Compound	Symmetry	Method	Remark	Calculated Eg [eV]	lab value
HgZnSe2	Pna21	HSE06 hybrid DFT	-	1.07	-
trigonal RaCd2Sb2	P-3m1, #164	HSE06 hybrid DFT	-	0.50	-
monoclinic Tl2MgNp3O12	C2/m, #12	HSE06 hybrid DFT	-	2.54	-
monoclinic Cs3Dy2YTe6	C2/m, #12	HSE06 hybrid DFT	4f levels left out	1.90	-
Sr2Ce2Ge2O	I4/mmm	HSE06 hybrid DFT	-	0.00	-
C4H6N2O	C2/c	HSE06 hybrid DFT	-	5.76	-
orthorhombic MgCdSnO4	Imma, #74	HSE06 hybrid DFT	-	3.23	-
triclinic C46H26Cl6	P-1, #2	r2SCAN+rVV10	-	0.25	-
trigonal Li6Gd2UN6	P-31m, #162	HSE06 hybrid DFT	-	2.42	-
SrTeSe2	Pm	HSE06 hybrid DFT	-	1.42	-
monoclinic La3NTe3	P2_1/c, #14	r2SCAN+rVV10	-	1.57	-
monoclinic TiTa2Te6	C2/m, #12	HSE06 hybrid DFT	-	0.00	-
tetragonal ZnMnSnO4	P4_122, #91	r2SCAN+U	-	0.26	-
monoclinic Sr2InSn4	P2_1/m, #11	HSE06 hybrid DFT	-	0.00	-
triclinic Li2CaZrCl8	P-1, #2	HSE06 hybrid DFT	-	4.40	-
Pm(CN2)Cl	P21/m	HSE06 hybrid DFT	4f levels left out	4.54	-
cubic BaPdGe	P2_13, #198	HSE06 hybrid DFT	-	0.00	-
cubic Zr2TcPd	Fm-3m, #225	r2SCAN meta-GGA	-	0.00	-
hexagonal CaMn6Ge6	P6/mmm, #191	r2SCAN meta-GGA	-	0.00	-
rhombohedral La2MgTiO6	R-3, #148	HSE06 hybrid DFT	-	4.97	-
rhombohedral NdH2Br	R-3m, #166	HSE06 hybrid DFT	4f levels left out	2.49	-
cubic Rb2LiLuF6	Fm-3m, #225	HSE06 hybrid DFT	-	9.21	-
trigonal Eu2LuS3	P-3m1, #164	HSE06 hybrid DFT	-	0.00	-
K2TlUTe4	P2/m	HSE06 hybrid DFT	-	0.00	-
Zr3CuZn2	P4/mmm	r2SCAN meta-GGA	-	0.00	-
Li6Ir2O7	P-1	HSE06 hybrid DFT	-	1.39	-
rhombohedral SrBi2ScO6	R3, #146	HSE06 hybrid DFT	-	0.23	-
triclinic Cu3Co3Te2O16	P1, #1	r2SCAN+U	-	0.32	-
monoclinic Rb2Am3O6	C2/m, #12	HSE06 hybrid DFT	-	0.11	-
rhombohedral KYPo2	R-3m, #166	HSE06 hybrid DFT	-	1.68	-
hexagonal WSe2	P-6m2, #187	HSE06 hybrid DFT	-	1.57	WSe2 (P-6m2): optical gap 1.46 eV (film, 3 layers, photoluminescence)
double perovskite Ba2TmSbO6	-	HSE06 hybrid DFT	4f levels left out	5.53	-